* KLi4Cu3Cl12 (potassium lithium copper chloride) [Im-3]: HSE06 calculated electronic band gap 0.40 eV
* Cu2CdSnSe2S2 [C2]: GW (G0W0 from HSE06) calculated electronic band gap 1.09 eV
* Cu2MgSnTe4 [I-42m]: GW (G0W0 from r²SCAN) calculated electronic band gap 0.92 eV
* tetragonal LaOCl [P4/nmm], on the r2SCAN structure: G0W0 from r²SCAN calculated electronic band gap 6.44 eV
* Na3Fe2Cl8 [C2/m]: HSE06 calculated electronic band gap 0.50 eV
* K3NaRh2O6 [C2/m]: HSE06 calculated electronic band gap 0.97 eV
* Rb2LaUSe4 [P2/m]: HSE06 calculated electronic band gap 1.15 eV
* Ba2CuO2Br [R-3m]: GW (G0W0 from r²SCAN) calculated electronic band gap 4.26 eV
* TiSi2O6 [C2/c]: GW (G0W0 from r²SCAN) calculated electronic band gap 6.12 eV
* Ag2GeS3 [Cmc21], on the r2SCAN structure: G0W0 from PBE calculated electronic band gap 1.69 eV; vs experimental value: band gap 2.04 eV (powder, UV-vis diffuse reflectance)
* Cu2CdGeTe3Se [Cm]: GW (G0W0 from HSE06) calculated electronic band gap 0.90 eV
* CdZn3O4 (cadmium zinc oxide) [Pmn2_1]: GW (G0W0 from r²SCAN) calculated electronic band gap 2.36 eV; vs experimental value: CdZn3O4 (alloy, P63mc): band gap 2.46 eV (film, near-band-edge luminescence)
* TiGeSe3 [P-1]: HSE06 calculated electronic band gap 1.42 eV
* Bi4GeTe7 [P-3m1]: rev-vdW-DF2 calculated electronic band gap 0.47 eV; vs experimental value: band gap 0.22 eV (0 K, intrinsic conductivity against temperature)
* C13H5Cl4N2S [P-1]: HSE06 calculated electronic band gap 1.50 eV
* ThSe2 (thorium selenide) [Pnma]: GW (G0W0 from r²SCAN) calculated electronic band gap 1.41 eV
* Ra4YIr3O12 (radium yttrium iridium oxide) [R-3m]: HSE06 calculated electronic band gap 1.03 eV
* CuHg2InS4 (copper mercury indium sulfide) [Pmn2_1]: GW (G0W0 from HSE06) calculated electronic band gap 0.91 eV
* AgCuIn2S4 (silver copper indium sulfide) [I-42m]: GW (G0W0 from r²SCAN) calculated electronic band gap 0.93 eV
* Ba3V2O3S4 [P6_3]: HSE06 calculated electronic band gap 2.10 eV
* CsK2O (cesium potassium oxide) [P-1]: r²SCAN+rVV10 calculated electronic band gap 0.10 eV
* AgCu2PS4 [Pmn2_1]: GW (G0W0 from r²SCAN) calculated electronic band gap 2.40 eV
* delafossite CuFeO2 [R-3m]: HSE06 calculated electronic band gap 1.85 eV; vs experimental value: band gap 1.15 eV (optical)
* La4Mn6O19 (lanthanum manganese oxide) [I23]: HSE06 calculated electronic band gap 0.34 eV
* AgCr3O9 [C2221]: HSE06 calculated electronic band gap 0.91 eV
* BiRhTeO6 [P-31c]: GW (G0W0 from r²SCAN) calculated electronic band gap 2.54 eV
* Cs2Ce2YS6 (cesium cerium yttrium sulfide) [C2/m]: HSE06 calculated electronic band gap 1.45 eV
* chalcostibite CuSbS2, geometry from r2SCAN plus rVV10 nonlocal correlation: G0W0 from HSE06 calculated electronic band gap 1.79 eV; vs experimental value: optical gap 1.4 eV (taken as an indirect edge, at an unstated temperature, by diffuse reflectance, on a powder)
* Lu2Ru0.5Sn1.5O7 [Fd-3m], substitutionally disordered alloy: HSE06 calculated electronic band gap 2.39 eV
* BaAg2Hg2O4 (barium silver mercury oxide) [P4/nbm]: GW (G0W0 from r²SCAN) calculated electronic band gap 2.47 eV
* Cs2NaCaF6 (cesium sodium calcium fluoride) [Fm-3m]: HSE06 calculated electronic band gap 0.19 eV
* KBa2CeF8 [I-4m2]: HSE06 calculated electronic band gap 4.78 eV